Computed values

[r2SCAN] KCu₄Se₃ in P4/mmm: unit-cell parameter a = 3.968 Å, cell length c = 9.872 Å, ρ_calc = 5.664 g/cm³, mean nearest-neighbour distance = 2.557 Å [experiment: a = 4.019, c = 9.72 Å]
[r2SCAN] WSSe, two-dimensional (2D) nanosheet (remark: doubtful): electron affinity = 4.18 eV
[HSE03] YLuSi₂O₇ in C2: calculated smallest valence-to-conduction band gap at the same k-point = 6.306 eV
[PET-MAD-S 1.6+D3(BJ) (machine-learned potential)] B4N3P in R-3m: volume per atom = 11.4 Å³ per atom
[SevenNet-0 (machine-learned potential)] Cd₃In₂GeO₈ in Cm, +2.25% (001) biaxial strain, out-of-plane dimension fixed: E(ε) − E(0) = 11.52 meV atom⁻¹, average of the two in-plane principal stresses (tension taken as positive) = 5.485 GPa
[PBE] Mn₂Fe₃Ni₅ in P2/m: volume per atom = 11.7 Å³ per atom
[PBE] alpha-PbO2-type SnO2 in Pbcn: formation enthalpy = -1.59 eV per atom [experiment: SnO2 (tetragonal, P42/mnm): formation enthalpy = -580.7 kJ/mol (298 K)]
[GW (G0W0@PBE)] HfO₂ in P4₂/nmc, biaxially strained by -2% in the (001) plane: calculated energy gap = 6.32 eV [experiment: unstrained HfO2 (phase not stated): band gap = 5.8 eV (approximate value)]
[B3LYP] ordered BaZr₀.₅Ti₀.₅O₃ in Fm-3m, biaxially strained by +1% in the (001) plane: calculated smallest valence-to-conduction band gap at the same k-point = 4.153 eV
[PBE] geikielite (MgTiO₃) in R-3, +2% (0001) biaxial strain, out-of-plane dimension fixed: calculated energy gap = 3.46 eV [experiment: unstrained MgTiO3 (geikielite, R-3): band gap = 3.7 eV]
[PBE+D3] TlAsO₄ in I-4: conduction-band effective mass = 0.52 m_0
[PBE] fcc Ni: volume per atom = 10.8 Å³ per atom [experiment: volume = 10.94 Å³/atom (293 K, diffraction)]
[WC] BaCd2P2 in P-3m1, on the lattice of BaCd2As2: calculated energy gap = 0.33 eV [experiment: unstrained BaCd2P2 (P-3m1): band gap = 1.51 eV (extrapolated with Varshni's formula, for 0 K, by photoluminescence)]
[r2SCAN] BaPbHf₂O₆ in Cm: ρ_calc = 9.159 g/cm³, mean nearest-neighbour distance = 2.167 Å, unit-cell parameter a = 5.927 Å, b lattice parameter = 5.872 Å, cell length c = 8.310 Å, β (conventional cell) = 90.00 °
[r2SCAN] AgTlVO₄ in Pnma: magnetic moment = 0.00 μB/atom
[PBE+D3(BJ)] Zn₂AsBr in R3m: formation enthalpy = -0.35 eV per atom